orthorhombic FrCeZnTe3 in #63 was studied in r2SCAN+rVV10, where its atomic volume equals 38.5 A^3/atom.
monoclinic Ca3Pt2Si4 in #12 was studied in DFT (r2SCAN), where its atomic volume equals 20.2 A^3/atom.
skutterudite UPt4Ge12 was studied in DFT (r2SCAN), where its atomic volume equals 18.9 A^3/atom.
Within r2SCAN+rVV10, Sn2SeS3 in R-3m is found to have an atomic volume of 24.2 A^3/atom.
monoclinic K2CaThS4 in #10 was studied in r2SCAN+rVV10, where its atomic volume equals 27.1 A^3/atom.
V3PdN in Cmcm was studied in DFT (r2SCAN), where its atomic volume equals 12.1 A^3/atom.
Within r2SCAN+rVV10, triclinic C18H26K2N2O4S4 in #2 is found to have an atomic volume of 10.3 A^3/atom.
Within DFT (r2SCAN), cubic Cu6IrO8Br in #225 is found to have an atomic volume of 11.6 A^3/atom.
Within DFT (r2SCAN), orthorhombic BaMg4Cu in #51 is found to have an atomic volume of 26.4 A^3/atom.
Within r2SCAN+rVV10, C16H12HgN6O4 in P-1 is found to have an atomic volume of 10.4 A^3/atom.
TiPt in Cmcm was studied in DFT (r2SCAN), where its atomic volume equals 16.1 A^3/atom. When TiPt (Pm-3m) is measured, the volume is 16.26 Å³/atom (diffraction).
monoclinic potassium heptafluoroprotactinate(V) (K2PaF7) in #15 was studied in DFT (r2SCAN), where its atomic volume equals 15.3 A^3/atom. In the lab, it shows a volume of 15.44 Å³/atom (diffraction).
rhombohedral Pb2AcPaS6 in #146 was studied in r2SCAN+rVV10, where its atomic volume equals 28.9 A^3/atom.
orthorhombic CuScSnSe3 in #62 was studied in DFT (r2SCAN), where its atomic volume equals 23.8 A^3/atom.
LaRhAl6 in P4/mmm was studied in DFT (r2SCAN), where its atomic volume equals 19.3 A^3/atom.
monoclinic Ba2PtAu6Bi in #12 was studied in DFT (r2SCAN), where its atomic volume equals 26.3 A^3/atom.
monoclinic La2BrCl5 in #6 was studied in r2SCAN+rVV10, where its atomic volume equals 27.1 A^3/atom.
Within r2SCAN+rVV10, orthorhombic Rb2PtSb2 in #63 is found to have an atomic volume of 34.9 A^3/atom.
Within r2SCAN+rVV10, C9H9NO2S in P-1 is found to have an atomic volume of 9.8 A^3/atom. In experiments on C9H9NO2S (P-1), the volume is 10.60 Å³/atom (296 K, diffraction).
Co2Pt in Cmcm was studied in DFT (r2SCAN), where its atomic volume equals 12.4 A^3/atom.
Within r2SCAN+rVV10, orthorhombic Tl4AtBr3 in #65 is found to have an atomic volume of 38.0 A^3/atom.
tetragonal Ce2USe4 in #122 was studied in r2SCAN+rVV10, where its atomic volume equals 25.4 A^3/atom.
Within DFT (r2SCAN), HfTi3CN3 in Pm-3m is found to have an atomic volume of 10.2 A^3/atom.
Within r2SCAN+rVV10, Ba5P4 in Pnma is found to have an atomic volume of 32.2 A^3/atom. Experiment gives it a volume of 32.10 Å³/atom (diffraction).